Within GGA-PBEsol, anatase TiO2 in I41/amd is found to have a formation energy of -3.16 eV per atom. When TiO2 (I41/amd) is measured, the formation enthalpy is -939.7 kJ/mol (anatase, 298 K).
BiIr₂Hf₂Sb in #115 was studied in SCAN+rVV10, where its volume equals 20.7 Å³ per atom.
GaAlLaCaSi₂ in #12 was studied in PET-OMAD-S (machine-learned potential), where its shear modulus (Hill average) equals 38.71 GPa, its Young's modulus (Hill average) equals 96.78 GPa, its highest zone-centre vibration of the computed cell equals 430.4 cm⁻¹, its energy of mixing from CaLaAl2Si2 and CaLaGa2Si2 in the P-3m1 structure equals -8.342 meV/atom, its Poisson's ratio (Hill average) equals 0.250 and its longitudinal speed of sound in a polycrystal equals 5.248 km/s.
Pb2HfZrO6 in P1 (at 1.5 GPa) was studied in GGA-PBEsol, where its lattice constant a equals 4.114 Å, its lattice constant b equals 5.810 Å, its lattice constant c equals 5.874 Å, its density equals 9.227 g/cm³, its mean distance to the nearest neighbour equals 2.115 Å and its shortest distance from Zr to its first shell of neighbours equals 2.000 Å.
Within DFT-LDA, NiRh₂InC in #123 (fixed MgRh₂NiC cell) is found to have a magnetic moment of 0.00 μB per atom.
Within GGA-PBEsol, Mg3CdSSeTe2 in Cm is found to have an electron effective mass of 0.18 electron masses.
Cu₅Mg in #65 was studied in GGA-PBEsol, where its elastic Debye temperature equals 364.9 K.
AgCrSe₄ in #10 was studied in MACE-MPA-0 (machine-learned potential), where its elastic Debye temperature equals 210.9 K.
BeMgGe₂P₄ in #82 ((001) plane strained biaxially by -3.6%, remaining dimensions unchanged) was studied in HSE06 hybrid DFT, where its calculated smallest direct gap equals 1.916 eV, its energy relative to the unstrained cell equals 31.33 meV/atom and its mean in-plane stress, positive in tension equals -7.666 GPa.
Rh4Pt in I4/m (on the lattice of Rh4Ni) was studied in r2SCAN meta-GGA (remark: without LO-TO splitting), where its highest zone-center phonon equals 247 cm⁻¹.
NbAlO₄ in #109 was studied in GGA-PBEsol, where its lowest optical phonon at the zone centre (negative if imaginary) equals 64.88 cm⁻¹, its mean electronic relative permittivity equals 5.253, its mean lattice thermal conductivity at 300 K equals 6.143 W/(m K), its lattice thermal conductivity across the c axis at 300 K equals 6.415 W/(m K), its lattice thermal conductivity along the c axis at 300 K equals 5.600 W/(m K) and its mean lattice thermal conductivity at 300 K with a single isotope of each element equals 6.145 W/(m K). As measured, NbAlO4 (C2/m) has a thermal conductivity of 2 W/(m K) (polycrystal, 90.6% dense, 298 K, laser flash with DSC heat capacity).
Within PET-MAD-S 1.6 (machine-learned potential), Sn₂SeS in #6 (remark: doubtful: it includes the strain energy of another functional's geometry) is found to have an energy of mixing from SnS and SnSe in the P21/m structure of 5.123 meV/atom.